[AM05] IrCo3 in Imm2, #44, +1.6% (001) biaxial strain: calculated band gap = 0.00 eV
[SevenNet-l3i5 (machine-learned potential)] In2SnTe in I-42d: bulk modulus B0 = 31 GPa
[MGGAC] rock-salt TaC in Fm-3m, #225, +0.8% uniaxial deformation along [110]: calculated band gap = 0.00 eV
[DD-r2SCANH] GaN in Fmm2, #42: calculated band gap = 2.37 eV [observed: GaN (wurtzite, P63mc): band gap = 3.4 eV (at Γ)]
[DFT-r2SCAN] L12 TiAl3 in Pm-3m, +0.75% biaxial strain in the (001) plane: ρ_calc = 3.425 g/cm3, nearest-neighbor distance averaged over all atoms = 2.800 Å, distance from aluminum to the closest atom in its first coordination shell = 2.800 Å, longest Al bond length in the first coordination shell = 2.817 Å, (001) out-of-plane strain = -0.457 % [observed: unstrained TiAl3 (I4/mmm): density = 3.36 g/cm³]
[PET-OMat-S (machine-learned potential)] LiTbNiSn in F-43m, #216: E_form = -0.60 eV atom⁻¹
[PET-MAD-S 1.6 (machine-learned potential)] Hg3BeS2Se2 in Cmm2: volume per atom = 24.2 Å³/atom
[r2SCAN+rVV10] PbH3Cl in Cmc21, #36: electron effective mass m* = 0.45 mₑ
[BEEF-vdW] Au5In2Sn2 in P-3m1, #164, at a pressure of 1 GPa (remark: doubtful): N(E) within ~0.2 eV of EF = 0.350 states/eV per atom
[SevenNet-0 (machine-learned potential)] InMoW2Se3 in P21/m, #11 (remark: without LO-TO splitting): highest phonon wavenumber at q = 0 (without LO–TO splitting) = 216 1/cm
[BEEF-vdW] Fe3Pt in Pm-3n, #223, FM configuration: N(E) within ~0.2 eV of EF = 0.832 states/eV per atom, spin polarisation near the Fermi level = -68.12 %, maximum site-projected spin moment = 2.806 Bohr magnetons [observed: Fe3Pt (Pm-3m): ordered moment = 2.7 μB (for Fe)]
[DFT-HSE06] Li3AgSc4Se8 in P-3m1, #164: calculated band gap = 1.55 eV
[TPSS] YMn2O6 in P-31m, #162 (remark: doubtful: it includes the strain energy of another functional's geometry): E_form = -2.18 eV atom⁻¹
[DFT-PBEsol] Pb2CdSn3S6 in C2/m, #12: distance from sulfur to the closest atom in its first coordination shell = 2.608 Å, longest S bond length in the first coordination shell = 3.222 Å
[DFT-PBEsol] BaPb2Te3 in P-3m1, #164, -0.5% (0001) biaxial strain: electron effective mass m* = 0.17 mₑ
[DFT-PBEsol] HfTaNbN3 in P3m1, on the lattice of TiTaNbN3: calculated band gap = 0.00 eV
[DFT-PBEsol] KSmO2 in R-3m, #166, +0.75% uniaxial deformation along [11-20]: N(E) within ~0.2 eV of EF = 1.587 states/eV per atom, average vF = 0.525 10⁵ m/s, spin polarisation near the Fermi level = 100 %, maximum site-projected spin moment = 5.033 Bohr magnetons, strain-induced change in total energy = 0.375 meV/atom, uniaxial stress (tension positive) = 1.027 GPa
[SG4] Hg2SiTe4 in I-42m: bulk modulus B0 = 24 GPa
[DFT-HSE06] ZrCu2Sn in P63/mmc, #194, -3.6% biaxial strain in (0001), no Poisson relaxation: N(E) within ~0.2 eV of EF = 0.101 states/eV per atom
[DD-r2SCANH] Kr in R-3m, #166: calculated minimum direct band gap = 12.18 eV [observed: Kr (solid, Fm-3m): band gap = 11.61 eV]
[DFT (LDA)] Sc2BC2 in I4/mmm: volume per atom = 11.2 Å³/atom
[DFT-r2SCAN] KAu2P in I-42d, -0.75% biaxial strain in the (001) plane (remark: doubtful): electron effective mass m* = 0.40 mₑ
[optPBE-vdW] Hg2BeSTe2 in I-4m2, #119: E_form = -0.16 eV atom⁻¹
[r2SCAN+rVV10] V2MoS6 in P-1, #2, using the V2MoSe6 cell parameters: net spin moment = 0.20 μB/atom